HfTiV2Se2Te6 (P1) by rVV10 → calculated band gap E$_g$ 0.00 eV
InSn (P-6m2) by MS2 (remark: doubtful: it includes the strain energy of another functional's geometry) → ΔH$_f$ 0.02 eV/atom
Ge$_2$LaMo$_2$O$_{16}$Y$_3$ (C2), (010) in-plane biaxial strain of +1.5% by DFT (r2SCAN) → cell volume per atom 12.6 Å3/atom
GeSi$_3$W$_2$ (Cm) by DFT-PBEsol → density of states N(E) averaged over approximately E$_F$ ± 0.2 eV 0.113 states/eV per atom
TiSnPtS6 (P-31c) by r2SCAN+rVV10 → cell volume per atom 21.1 Å3/atom
InScTe$_3$ (Cmc2$_1$), uniaxial [100] strain of -4.5%, laterally clamped by MACE-MPA-0+D3(BJ) (machine-learned potential) → strain energy per atom 11.59 meV atom⁻¹, applied uniaxial stress (σ > 0 for tension) -2.622 GPa
cinnabar cadmium telluride (P3$_1$21) by PET-MAD-S 1.6 (machine-learned potential) → cell volume per atom 31.4 Å3/atom; vs expt.: CdTe (F-43m): volume = 34.01 Å³/atom (diffraction)
Gd$_4$PSnTe$_2$ (Imma), C2/m ordered phase, 46% dissimilar pairs by DFT (r2SCAN) → cell volume per atom 28.9 Å3/atom
Fe$_3$Mn$_2$Pd$_3$ (Pmmm), (001) in-plane biaxial strain of +1.6% by DFT (r2SCAN) (remark: not the ground state) → cell volume per atom 14.3 Å3/atom
Hg$_2$S$_3$Se$_3$Zn$_4$ (P3m1) by DFT (r2SCAN) → cell volume per atom 23.2 Å3/atom
NbW$_8$ (I4/mmm) by GFN1-xTB (tight binding) → cell volume per atom 16.8 Å3/atom
calcium hexafluorosilicate (R$\bar{3}$) by optPBE-vdW → conduction-band effective mass 0.58 m_e
Co$_2$IrPd (P2$_1$/m) by DFT (r2SCAN) → net magnetization 1.23 μ_B/atom
Cd3HgSe4 (Pmm2) by hybrid DFT (HSE06) → calculated minimum direct band gap 1.090 eV, harmonic average of the effective mass of holes over crystal directions 0.211 m_e
BaPb3 (R-3m), +2.25% uniaxial strain along [0001] by DFT (r2SCAN) → lattice parameter a 7.354 Å, lattice constant c 26.69 Å, density 9.073 g/cm^3, mean NN distance 3.383 Å, minimum distance from Ba to its nearest neighbors 3.677 Å, longest Ba–neighbour distance in the first coordination sphere 3.799 Å; vs expt.: unstrained BaPb3 (Mg3In type, R-3m): density = 9.62 g/cm³ (single crystal, X-ray density, single-crystal X-ray diffraction); unstrained BaPb3 (R-3m): a = 7.291, c = 25.644 Å (diffraction)
PbHfO3 (Ima2), +3% shear strain between [001] and [010] by PET-MAD-S 1.6 (machine-learned potential) → strain energy per atom 2.101 meV atom⁻¹, shear stress τ 1.496 GPa
CoNiO$_3$ (R$\bar{3}$) by DFT (r2SCAN) → net magnetization 0.20 μ_B/atom
cadmium cyanamide (R$\bar{3}$m), (0001) plane strained biaxially by -2.4%, remaining dimensions unchanged by DFT (r2SCAN) → conduction-band effective mass 0.71 m_e
lead sulfide (P6$_3$mc), (0001) plane strained biaxially by +2%, remaining dimensions unchanged by rev-vdW-DF2 (remark: doubtful: the gap is so narrow that the bands may be inverted) → conduction-band effective mass 0.18 m_e; vs expt.: unstrained PbS (halite, Fm-3m): electron mass = 0.16 m_e (density-of-states)
Al$_2$GaN$_4$Y (C2/m) by DFT (LDA) (remark: doubtful: it includes the strain energy of another functional's geometry) → ΔH$_f$ -1.26 eV/atom
GeSn (Amm2), -1.5% [100] uniaxial strain by DFT (r2SCAN) → longest Sn–neighbour distance in the first coordination sphere 3.531 Å, ⟨ε$_⊥$⟩ 0.558 %
Co$_4$FePt (P6/mmm), shear strain of +1.5% between the [0001] and [11$\bar{2}$0] directions by hybrid DFT (HSE06) → calculated band gap E$_g$ 0.00 eV
CaIrAlO6 (P-31c) by DFT (r2SCAN) → cell volume per atom 12.2 Å3/atom
nickel titanate (R3) by DFT-PBEsol (remark: doubtful: the cell isn't fully relaxed) → max. atomic spin moment m$_s$ 1.505 μB, energy difference ΔE with respect to the R32 arrangement having 88% dissimilar-atom pairs 14.78 meV atom⁻¹; vs expt.: NiTiO3 (ilmenite, R-3): ordered moment = 2.25 μB (for Ni)